Computed values

Compound & Symmetry & Case & measured & Method & Remark & Result \\
\hline
GeLi3 & Fm-3m, no. 225 & - & - & GGA-PBEsol & doubtful & a 6.159 Å; average nearest-neighbor distance 2.667 Å \\
BiK3O3 & P213, no. 198 & -2.25% biaxial strain in the (111) plane & - & GGA-PBEsol & - & mean atomic volume 20.2 Å³ per atom \\
ordered Mg0.1Cd0.1Zn0.8Se & P3m1, no. 156 & +3% biaxial strain in the (10-10) plane, other dimensions held & - & GGA-PBEsol & - & average electron effective mass 0.09 m0 \\
Al4PAs3 & Amm2 & - & - & GFN1-xTB (tight binding) & - & E − E(I-42m ordering) 1.853 meV/atom \\
AlIn6P3Sb4 & R3m, no. 160 & at 1.5 GPa & - & PET-OMat-S (machine-learned potential) & - & softest optical mode frequency at q = 0 (negative if unstable) 21.27 cm^-1 \\
ordered Sn0.1Si0.9 & I-4m2, no. 119 & - & - & LAK & - & hole effective mass (harmonic mean over directions) 0.233 m0 \\
CdGeTe4Tl2 & I-42m, no. 121 & - & - & GGA-PBEsol & - & softest optical mode frequency at q = 0 (negative if unstable) -46.60 cm^-1 \\
ordered Sn0.75Si0.25 & P-4m2, no. 115 & - & - & PET-OMAD-S (machine-learned potential) & - & c44 24.96 GPa; Poisson's ratio (Voigt–Reuss–Hill average) 0.312; theoretical Vickers hardness (Hv, empirical model) 3.065 GPa; longitudinal wave speed cL in a polycrystal 3.777 km s⁻¹; polycrystalline transverse sound velocity 1.975 km s⁻¹; θD^el 210.2 K \\
GeMoSi5W2 & Cm, no. 8 & +3% biaxial strain in the (001) plane & - & DFT-LDA & - & N(E) within ~0.2 eV of EF 0.144 states/eV per atom \\
Ga2Al2PAs3 & P-4m2 & - & - & GGA-PBE & - & mean atomic volume 23.1 Å³ per atom \\
ordered Mg0.25Cd0.25Zn0.5S & Pm, no. 6 & +3% biaxial strain in the (001) plane, other dimensions held & - & PET-MAD-S 1.6 (machine-learned potential) & - & E_strained − E_unstrained 17.20 meV/atom; half-trace of the in-plane stress tensor (compression negative) 3.999 GPa \\
ordered Ge0.5Si2.5N4 & Pm, no. 6 & - & - & GFN1-xTB (tight binding) & - & hole effective mass (harmonic mean over directions) 1.833 m0 \\
CoPd & Pm-3m & - & - & EAM (force field) & - & mean atomic volume 13.1 Å³ per atom \\
Cd2SSe & P-4m2 & -3.6% biaxial strain in the (001) plane & - & GGA-PBE & - & a 4.123 Å; lattice constant c 6.344 Å; density 5.171 g/cm3; average nearest-neighbor distance 2.580 Å; shortest bond length from Cd to its first coordination sphere 2.558 Å; maximum first-shell Cd–neighbour separation r_max 2.645 Å \\
Mg2Nb2O8V & C2/c, no. 15 & - & - & PBE+U & - & a 19.33 Å; b-axis lattice constant 6.044 Å; lattice constant c 5.211 Å; interaxial angle β in the conventional cell 90.80 ° \\
ordered In0.5Ga0.5As0.25P0.25Sb0.5 & Pm, no. 6 & - & - & PET-OMat-S+D3(BJ) (machine-learned potential) & - & softest optical mode frequency at q = 0 (negative if unstable) 18.32 cm^-1 \\
La2NbSc & Pmm2, no. 25 & - & - & WC & - & N(E) within ~0.2 eV of EF 1.313 states/eV per atom; avg. Fermi velocity vF 2.545 10⁵ m/s \\
ordered Sr0.5Ca0.5CuBi2 & P4mm, no. 99 & - & - & SevenNet-0 (machine-learned potential) & without LO-TO splitting & top zone-centre optical mode 142 cm^-1 \\
cubic GeTe & Fm-3m, no. 225 & - & - & GW (G₀W₀@PBE) & - & calculated direct gap Eg,dir 0.344 eV \\
Ag2BiO3 & Pc, no. 7 & +2.25% shear strain between [100] and [010] & Ag2BiO3 (Pnn2): optical gap = 1.25 eV (roughly, at an unstated temperature, by spectroscopic ellipsometry, on a polycrystal) & HSE03 & - & calculated direct gap Eg,dir 1.435 eV \\
beta-Ge3N4 & P63/m & +2.4% uniaxial strain along [1-100] & - & GGA-PBEsol & doubtful & hole effective mass (harmonic mean over directions) 4.629 m0; E_strained − E_unstrained 4.494 meV/atom \\
AuBiH4 & Cmmm & at 3 GPa & - & LDA (VWN) & - & calculated band gap 0.00 eV \\
TiSi2O6 & C222 & P2 order with 33% unlike pairs & - & GGA-PBE & - & calculated band gap 3.84 eV \\
O4SiZr & P21/c, no. 14 & - & O4SiZr (I41/amd): volume = 10.99 Å³/atom (diffraction) & PET-OMat-S (machine-learned potential) & - & mean atomic volume 10.3 Å³ per atom \\